HSE06 run on Al₄Mo [P1], Cd substituting for Al (Cd_Al) (site 2 of 7), sublattice concentration 1/24 finished: substitutional energy = 1.71 eV
HSE06 run on Au₄Si [I-42m], (110) surface plane, t_film = 12.0 Å (remark: doubtful: it includes the strain energy of another functional's geometry) finished: surface formation energy = 0.88 J/m²
PBEsol run on MgSiPAs [Cc] finished: lowest optical phonon frequency at Γ (imaginary shown as negative) = 85.16 cm^-1
r2SCAN run on Cu3O2F2 [P21/c] finished: cell volume per atom = 11.4 Å³ per atom
r2SCAN+D3(BJ)-ATM run on thortveitite-type Sc₂Si₂O₇, Se substituting for Si (Se_Si), sublattice concentration 1/8 finished: substitutional energy = 8.90 eV
r2SCAN run on Ga2SSeTe [Cm] finished: hole effective mass (harmonic mean over directions) = 0.673 m_e
LDA run on ordered Zr₀.₅Ti₀.₅N [I4₁/amd], (001) surface plane, t_film = 10.9 Å finished: workfunction = 2.82 eV
PBEsol+DMFT run on GaFe₂Mn [Fm-3m] (remark: not the ground state) finished: theoretical bandgap = 0.00 eV
r2SCAN run on MoCu₂Te₄ [I-4], neutral Mo-on-Cu antisite (Mo_Cu), relative to the pure elements, supercell of 35 atoms (remark: doubtful: it includes the strain energy of another functional's geometry) finished: ΔEf = 1.14 eV
r2SCAN run on AlZn₂PdY₄, (10-10) surface slab, roughly 7 Å in thickness, a {211} face of the cubic parent, outermost aluminum substituted with tin finished: theoretical bandgap = 0.00 eV
r2SCAN run on Cd₂MgSe₃ [P1], N substituting for Se (N_Se) (site 1 of 6), sublattice concentration 1/12 finished: substitutional energy = 3.80 eV
LDA run on Cu₅Co₂ [Immm] finished: theoretical bandgap = 0.00 eV
LDA run on AlZr₂Mg [P4/mmm] finished: DOS near EF (about ±0.4 eV) = 0.737 states/eV per atom
vdW-DF-cx run on Ni₅Mn, (10-10) surface slab, ~7 Å slab cut parallel to {11-20} of the hexagonal parent structure, with Co occupying the outermost Ni sites finished: workfunction = 4.18 eV
DD-r2SCANH run on In7GaSe5S3 [P3m1], Al substituting for In (site 1 of 7), 14.3% Al finished: theoretical widest band gap in the vicinity of the Fermi level = 1.766 eV, theoretical E_gap (HOMO-LUMO) = 1.766 eV
HSE06 run on Bi₆AuPd [R-3], (11-20) surface plane, t_film = 3.5 Å finished: workfunction = 4.55 eV
HISS run on Ru₅Zr₄Y [P4/mmm], (110) surface plane, t_film = 9.2 Å (remark: doubtful: it includes the strain energy of another functional's geometry) finished: surface formation energy = 2.57 J/m²
optB88-vdW run on Sc2GeSe4 [R3m], neutral Se vacancy (site 1 of 4), 28-atom cell finished: theoretical widest band gap in the vicinity of the Fermi level = 0.620 eV, theoretical E_gap (HOMO-LUMO) = 0.000 eV
TASK run on HfPbO₃ [P2₁/m], (010) surface plane, t_film = 6.9 Å finished: theoretical bandgap = 4.42 eV [observed: bulk HfPbO3 (perovskite, Pbam): band gap = 3.4 eV (optical measurement)]
TM run on InTlSr₂I₆ [R3] finished: theoretical widest band gap in the vicinity of the Fermi level = 3.286 eV, theoretical E_gap (HOMO-LUMO) = 3.286 eV
optB88-vdW run on CdHg2ZnS4 [P3m1] (remark: doubtful: it includes the strain energy of another functional's geometry) finished: formation energy from the elements = -0.62 eV atom⁻¹
HSE06 run on Ag₂Au₈Sc [C2/m], (100) surface plane, t_film = 21.4 Å finished: theoretical bandgap = 0.00 eV
r2SCAN+D3(BJ) run on Zr3Nb2Ge3 [P63/mcm], neutral Nb vacancy, 32-atom cell finished: DOS near EF (about ±0.4 eV) = 0.512 states/eV per atom
r2SCAN run on GaCu₂BaS₄ [I-42m], neutral C at an interstitial site (Cᵢ), 32 atoms/cell finished: DOS near EF (about ±0.4 eV) = 0.327 states/eV per atom